## AlNi₂Ag (P3m1), under biaxial strain of -2.4% in the (101̄0) plane
DFT-PBE results
volume: 13.3 Å³/atom

## Ge5Si3 (P3m1)
GFN1-xTB (tight binding) results
volume: 23.4 Å³/atom

## NiHfGe (P4/nmm)
DFT-PBE results
volume: 15.7 Å³/atom

## lead fluoride (PbF₂) (P4₁2₁2)
PET-MAD-S 1.6 (machine-learned potential) results
volume: 18.0 Å³/atom
measured: PbF2 (Fm-3m): volume = 18.02 Å³/atom (diffraction)

## MnTiSr₂O₆ (P4/mmm)
DFT-PBEsol results
volume: 11.3 Å³/atom

## ordered ZnSi₀.₂₅Ge₀.₇₅N₂ (P1), -1.2% [010] uniaxial strain
r²SCAN+D3(BJ) results
volume: 11.5 Å³/atom

## PbGeSi₄ (Imm2)
DFT-PBEsol results
volume: 23.2 Å³/atom

## B2 nitinol (Pm3̄m)
CHGNet 0.3.0 (machine-learned potential) results
volume: 13.6 Å³/atom
measured: TiNi (P21/m): volume = 13.64 Å³/atom (diffraction)

## ordered Sn₀.₀₆₂₅Si₀.₉₃₇₅ (Amm2)
PET-OMAD-S (machine-learned potential) results
volume: 20.8 Å³/atom

## InGaPBi (Pmm2)
DFT-PBEsol results
volume: 28.2 Å³/atom

## CuRh (P6̄m2)
DFT-PBEsol results
volume: 12.7 Å³/atom

## Bi₂EuO₄I (P4/mmm)
MACE-MPA-0 (machine-learned potential) results
volume: 19.4 Å³/atom
measured: volume = 18.52 Å³/atom (diffraction)